Calculated properties

At the DFT (PBE) level, CsSrPS4 [P21/m] shows a volume of 30 Å³ per atom.
At the r2SCAN meta-GGA level, MnFeCo2 [F-43m] shows a magnetic moment of 2.4 μB per atom.
As measured, BaRhO3 (P63/mmc) has a volume of 13.78 Å³/atom (diffraction). At the DFT (PBEsol) level, cubic barium rhodate [Pm-3m, No. 221] shows a volume of 13 Å³ per atom.
At the r2SCAN meta-GGA level, CdB2O4 [I-4] shows a magnetic moment of 0.0 μB per atom.
At the r2SCAN+U level, tetragonal NiCuNaF<sub>6</sub> [P4<sub>2</sub>nm, No. 102] shows a formation energy of -2.2 eV per atom.
According to r2SCAN+rVV10, AgMnF4 [#14] has a magnetic moment of 0.7 μB per atom.
Experiment gives CaTe (Fm-3m) a density of 4.33 g/cm³ (B1) and a cohesive energy of 662 kJ/mol (heats of formation). At the r2SCAN meta-GGA level, B1 calcium telluride shows a density of 4.29 g/cm³ and a cohesive energy of 4.10 eV/atom.
According to r2SCAN+rVV10, RbLiSiP2 [P4222] has a density of 2.68 g/cm³ and a cohesive energy of 3.54 eV/atom.
According to HSE06 hybrid DFT, orthorhombic TiCuKSe<sub>3</sub> [Cmcm, No. 63] has a volume of 23 Å³ per atom.
At the DFT (PBE) level, tetragonal Os<sub>5</sub>Ta<sub>2</sub>LiB<sub>2</sub> [P4/mbm, No. 127] shows a formation energy of -0.2 eV per atom.
According to r2SCAN+rVV10, tetragonal HfHgTl<sub>2</sub>Se<sub>4</sub> [I-42m, No. 121] has a density of 8.27 g/cm³, an energy above competing phases of 68 meV/atom and a cohesive energy of 3.63 eV/atom.
According to r2SCAN meta-GGA, orthorhombic MnNa<sub>2</sub>Te<sub>2</sub> [Ibam, No. 72] has a magnetic moment of 0.0 μB per atom.
At the r2SCAN meta-GGA level, Cu2Ni3O5 [R-3m] shows a volume of 9 Å³ per atom.
According to r2SCAN meta-GGA, tetragonal InPd<sub>2</sub> [I4/mmm, No. 139] has a volume of 17 Å³ per atom.
At the r2SCAN+U level, Bi4NiCoO8 [P4cc] shows a largest atomic moment of 2.51 μB, a magnetisation of 0.00 T and a lead of parallel spins over the best other order of -1 meV per magnetic atom.
According to r2SCAN meta-GGA, tetragonal Ni<sub>4</sub>CaGe<sub>3</sub> [P4/mmm, No. 123] has a volume of 15 Å³ per atom.
According to r2SCAN+rVV10, Y2C12Te3 [P-3] has a volume of 17 Å³ per atom.
Experiment gives PbTiO3 (perovskite, P4mm) a density of 8.014 g/cm³ (from unit-cell volume). According to r2SCANh, PbTiO3 [R-3] has a theoretical least direct gap of 3.71 eV and a density of 6.09 g/cm³.
According to DFT (PBE), hexagonal thallium(I) bromide [P6<sub>3</sub>/mmc, No. 194] has a magnetic moment of 0.0 μB per atom.
At the a study of an altermagnet's splitting in HSE06 (with r2SCAN+U's k-mesh correction) level, β-Fe2O(PO4) [I41/amd] shows a mean altermagnetic splitting in HSE06 of 0.296 eV.
At the r2SCAN meta-GGA level, monoclinic Co<sub>2</sub>Ba<sub>2</sub>O<sub>5</sub> [Cc, No. 9] shows a formation energy of -2.1 eV per atom.
According to r2SCAN+rVV10, tetragonal silver metaborate [I-42d, No. 122] has a formation energy of -1.6 eV per atom.
At the r2SCAN meta-GGA level, BaSi7P10 [P1] shows a magnetic moment of 0.0 μB per atom.
Measurements on SrB4O7 (orthorhombic, Pmn21) find a formation enthalpy of -3332.6 kJ/mol (298 K). At the r2SCAN meta-GGA level, SrB4O7 [Cm] shows a formation energy of -2.7 eV per atom.
At the r2SCAN meta-GGA level, rhombohedral ZnKP<sub>3</sub>O<sub>9</sub> [R3, No. 146] shows a density of 2.64 g/cm³ and a cohesive energy of 4.93 eV/atom.
According to r2SCANh, orthorhombic lithium gallium oxide [Pna2<sub>1</sub>, No. 33] has a magnetic moment of 0.0 μB per atom.
At the r2SCAN+U level, monoclinic Al<sub>3</sub>Co<sub>5</sub>O<sub>12</sub> [C2/m, No. 12] shows a shear modulus of 105 GPa and a Young's modulus of 273 GPa.
According to r2SCAN meta-GGA, trigonal ZrPdS<sub>2</sub> [P3m1, No. 156] has a density of 5.57 g/cm³, an energy above competing phases of 91 meV/atom and a cohesive energy of 5.19 eV/atom.
According to r2SCAN meta-GGA, hexagonal SnBeLu [P6<sub>3</sub>/mmc, No. 194] has a volume of 20 Å³ per atom.
At the r2SCAN+rVV10 level, monoclinic GdLi<sub>3</sub>Cl<sub>6</sub> [C2/m, No. 12] shows a volume of 22 Å³ per atom.
At the r2SCAN meta-GGA level, orthorhombic ZrScSi<sub>2</sub> [Pmmn, No. 59] shows a volume of 18 Å³ per atom.
At the r2SCAN+U level, rhombohedral Mn<sub>4</sub>Ni<sub>3</sub>O<sub>8</sub> [R-3m, No. 166] shows a volume of 10 Å³ per atom.